Task: estimate the GW (G0W0@PBE) result for rutile SnO2 (P42/mnm).
Answer: theoretical smallest direct gap 2.732 eV
In the lab, it shows a band gap of 3.6 eV (300 K, optical).

Task: estimate the HSEsol result for BaBiO2Cl (Cmcm) (+1% biaxial strain in the (001) plane).
Answer: theoretical band gap 4.4 eV
Experiment gives unstrained BaBiO2Cl (Cmcm) a band gap of 3.71 eV (powder, UV-vis diffuse reflectance).

Task: estimate the PBEsol result for TiNbAlC (P-6m2) (+3% uniaxial strain along [0001]).
Answer: lowest optical phonon at the zone centre (negative if imaginary) 83.13 cm⁻¹

Task: estimate the SCAN result for elemental selenium (P3_121, #152).
Answer: electron effective mass 0.12 electron masses

Task: estimate the MACE-MPA-0 (machine-learned potential) result for Hf3Co3GeSi2 (P-6, #174).
Answer: lowest optical phonon at the zone centre (negative if imaginary) 89.20 cm⁻¹

Task: estimate the PBE+D3(BJ) result for CuO4I (I-42m, #121) (remark: doubtful).
Answer: density of states within about 0.2 eV of the Fermi level 0.241 states/eV per atom

Task: estimate the GFN1-xTB (tight binding) result for HfSi3C2Ge2 (P3m1, #156).
Answer: density of states within about 0.2 eV of the Fermi level 0.359 states/eV per atom

Q: What does SevenNet-0 (machine-learned potential) give for InGa3Al2Sb6 (P3m1)?
A: The volume is 31 Å³ per atom.

Q: What does r2SCAN+rVV10 give for Si5C7 (Amm2, #38) (at 1 GPa)?
A: The volume is 13 Å³ per atom.

Task: estimate the r2SCAN result for Pb4C3Ge (P-4m2, #115) ((001) plane strained biaxially by -1.5%) (remark: doubtful).
Answer: density of states within about 0.2 eV of the Fermi level 0.161 states/eV per atom

Task: estimate the PBE result for Cs2InScBrCl5 (I4mm, #107).
Answer: theoretical smallest direct gap 2.747 eV

Q: What does rSCAN give for Ti3Ir3GeSi2 (P-6) (-2% biaxial strain in the (0001) plane)?
A: The theoretical band gap is 0.0 eV.

Q: What does CHGNet 0.3.0 (machine-learned potential) give for lead zirconate titanate 50/50 (P4mm, #99) ([110] axis strained uniaxially by -1%)?
A: The volume is 15 Å³ per atom.

Task: estimate the PBEsol result for W3MoSi8 (tungsten molybdenum silicide) (C2/m, #12) (at 4 GPa).
Answer: volume 13 Å³ per atom

Task: estimate the PBEsol result for orthorhombic barium metatitanate ((001) plane strained biaxially by +3%) (remark: without LO-TO splitting).
Answer: highest zone-center phonon 497 cm⁻¹
Experiment gives unstrained BaTiO3 (Amm2) a highest zone-centre phonon of 532 cm⁻¹ (Raman scattering).

Task: estimate the PBEsol result for ScBi2GaO6 (R-3) (-3% biaxial strain in the (0001) plane, other dimensions held).
Answer: energy relative to the unstrained cell 27.29 meV/atom and mean in-plane stress, positive in tension -12.10 GPa

Q: What does r2SCAN0 give for lead ferrotantalate (Fm-3m, #225)?
A: The largest spin moment on one atom is 4.315 μB.
Experiment gives Pb2FeTaO6 (alloy, R3m) an ordered moment of 3.08 μB (for Fe, 10 K, neutron powder diffraction).

Q: What does PET-OMat-S (machine-learned potential) give for Au3Sb4Sn2 (P-3m1, #164)?
A: The formation energy is 0.0 eV per atom.

Task: estimate the r2SCAN result for WZr2TiSi4 (tungsten zirconium titanium silicide) (Pm, #6).
Answer: density of states within about 0.2 eV of the Fermi level 0.511 states/eV per atom

Q: What does PET-OMat-S (machine-learned potential) give for CGeSi (Imma)?
A: The volume is 15 Å³ per atom.

Task: estimate the rev-vdW-DF2 result for WMoTe4 (P-3m1) (+0.75% biaxial strain in the (0001) plane).
Answer: theoretical band gap 0.7 eV

Task: estimate the PBE result for platinum (Fm-3m, #225).
Answer: bulk modulus 256 GPa
In experiments on Pt (Fm-3m), the bulk modulus is 280 GPa (polycrystal, annealed, commercial purity).

Q: What does PET-OMAD-S+D3(BJ) (machine-learned potential) give for GaAl4Sb5 (gallium aluminum antimonide) (I-4, #82)?
A: The formation energy is 0.0 eV per atom.

Q: What does GW (G0W0@PBE) give for Na3BrI2 (P-3m1) (+3% biaxial strain in the (0001) plane)?
A: The theoretical smallest direct gap is 5.358 eV.

Task: estimate the PBE result for GeSnO3 (Pm-3m, #221).
Answer: shear modulus (Hill average) 71.78 GPa, Young's modulus (Hill average) 186.2 GPa, elastic constant C11 282.6 GPa, elastic constant C12 87.92 GPa and elastic constant C44 58.44 GPa

Task: estimate the PET-OMat-S (machine-learned potential) result for PbZnSSe (R3m).
Answer: volume 27 Å³ per atom

Task: estimate the optB88-vdW result for MoReS2Se2 (P-6m2, #187) ([11-20] axis strained uniaxially by -0.75%).
Answer: density of states within about 0.2 eV of the Fermi level 0.459 states/eV per atom, energy relative to the unstrained cell 0.343 meV/atom and uniaxial stress, positive in tension -1.118 GPa

Task: estimate the MS2 result for scandium orthoaluminate (I4/mcm, #140) (remark: doubtful: it includes the strain energy of another functional's geometry).
Answer: formation energy -3.3 eV per atom

Q: What does r2SCAN+rVV10 give for MgAl2HfO6 (R32)?
A: The hole mass (harmonic mean over directions) is 0.841 m_e.

Q: What does r2SCAN give for Rb2CuCoF6 (C2/m)?
A: The largest spin moment on one atom is 2.830 μB.

Q: What does PBEsol give for Sc2AlBi3 (P-6m2)?
A: The volume is 27 Å³ per atom.

Task: estimate the LDA result for Sr2InNbO6 (strontium indium niobium oxide) (P4/mmm, #123) (remark: doubtful: it includes the strain energy of another functional's geometry).
Answer: formation energy -3.1 eV per atom